Task: estimate the GGA-PBEsol result for monoclinic In2SbBi (No. 11) (under biaxial strain of +0.8% in the (001) plane).
Answer: cell parameter a 4.905 angstrom, unit cell dimension b 4.870 angstrom, lattice constant c 9.602 angstrom, theoretical density 8.116 g/cm^3, mean NN distance 3.037 angstrom and shortest Bi–X distance (X in the first shell) 3.091 angstrom

Experimentally, Mo4AlS8 (F-43m) at ambient pressure has a = 9.729 Å (300 K, X-ray powder diffraction).
Q: What does r²SCAN give for Mo4AlS8 (F-43m) (at 4.5 GPa)?
A: The cell parameter a is 9.645 angstrom, the theoretical density is 4.939 g/cm^3, the mean NN distance is 2.296 angstrom, the shortest S–X distance (X in the first shell) is 2.237 angstrom, the maximum first-shell bond length around sulfur is 2.332 angstrom and the (V − V_0)/V_0 is -4.011 %.

Task: estimate the GGA-PBE result for orthorhombic TiVGe2Si2 (No. 22) (uniaxially strained by -0.8% along [100]).
Answer: cell parameter a 4.789 angstrom, unit cell dimension b 8.351 angstrom, lattice constant c 8.616 angstrom, theoretical density 5.787 g/cm^3, mean NN distance 2.554 angstrom and shortest Si–X distance (X in the first shell) 2.546 angstrom

Q: What does PBE+D3(BJ) give for trigonal Zn2AsBr (No. 156)?
A: The cell parameter a is 4.125 angstrom, the lattice constant c is 6.832 angstrom, the theoretical density is 4.710 g/cm^3 and the mean NN distance is 2.447 angstrom.